[HSE06] CaLa₂Mg in Fm3̄m, cubic: volume = 35.5 Å³ per atom
[r2SCAN] Zn8S5Te3 in P3m1: volume = 22.8 Å³ per atom
[HSE12s] Co₃Si in Pm3̄m, cubic: volume = 11.8 Å³ per atom
[MS-PBEl] Ta2Li in P21/m, at 20 GPa: volume = 14.7 Å³ per atom
[r²SCAN+rVV10] Cu₃Rh in I4/mmm, tetragonal: volume = 12.1 Å³ per atom
[PBEsol] HgPb₅Te₆ in C2/m, monoclinic: volume = 32.4 Å³ per atom
[r2SCAN] Sc₂Zn in I4/mmm, tetragonal: volume = 20.9 Å³ per atom
[BEEF-vdW] CMgScSnTi in Pmmm, orthorhombic: volume = 17.1 Å³ per atom
[HSE06] BiP₂RbZn₄ in R3̄m, rhombohedral: volume = 23.8 Å³ per atom
[SevenNet-l3i5 (machine-learned potential)] AsFe₄P in Imma, orthorhombic (remark: not the ground state): volume = 12.1 Å³ per atom
[PBEsol] Sr2BeN2 in I4/mmm: volume = 16.8 Å³ per atom
[N12] Y2ZrP3 in I4/mmm: volume = 19.8 Å³ per atom
[r2SCAN] CrB-type tungsten monoboride, uniaxial [001] strain of -0.5%: volume = 10.3 Å³ per atom; vs observed: unstrained WB (I41/amd): volume 10.27 Å³/atom (diffraction)
[PBEsol] LaCuSi in P63/mmc, -3% uniaxial strain along [11-20]: volume = 20.5 Å³ per atom; vs observed: unstrained LaCuSi (P63/mmc): volume 21.41 Å³/atom (diffraction)
[PBEsol] BaCdPt₄ in F4̄3m, cubic, +2% biaxial strain parallel to (001): volume = 19.3 Å³ per atom
[rev-vdW-DF2] SnTi₂Zn in I4/mmm, tetragonal: volume = 17.0 Å³ per atom